Task: estimate the DFT (PBE) result for theta-dinickel silicide.
Answer: near-Fermi-level density of states (DOS, window half-width ≈ 0.2 eV) 0.551 states/eV per atom

Q: What does DFT (PBEsol) give for GaAlP2 (space group P-4m2, No. 115) (-0.8% biaxial strain in the (100) plane)?
A: The c lattice constant is 5.406 angstrom, the crystallographic density Dx is 3.282 g/cm³, the average nearest-neighbour interatomic distance is 2.349 angstrom, the shortest bond length from Ga to its first coordination sphere is 2.348 angstrom, the longest Ga–neighbour distance in the first coordination sphere is 2.356 angstrom and the strain component in the direction normal to (100) is 0.502 %.

Q: What does DFT (PBE) give for copper?
A: The near-Fermi-level density of states (DOS, window half-width ≈ 0.2 eV) is 0.304 states/eV per atom, the Fermi velocity averaged over the Fermi surface is 10.89 10⁵ m/s, the shear modulus (VRH average) is 50.70 GPa, the VRH Young's modulus is 135.6 GPa, the single-crystal elastic constant C11 is 174.5 GPa and the single-crystal elastic constant C12 is 121.9 GPa.
Experimentally, it has a shear modulus of 44 GPa (approximate value), a Young's modulus of 129.8 GPa (isotropic), a C11 of 168.3 GPa (single crystal, 298 K) and a C12 of 121.4 GPa (cubic, single crystal, 298 K).

Task: estimate the MACE-MPA-0 (machine-learned potential) result for niobium.
Answer: volume 18.2 Å³ per atom
Experiment gives it a volume of 18.07 Å³/atom (diffraction).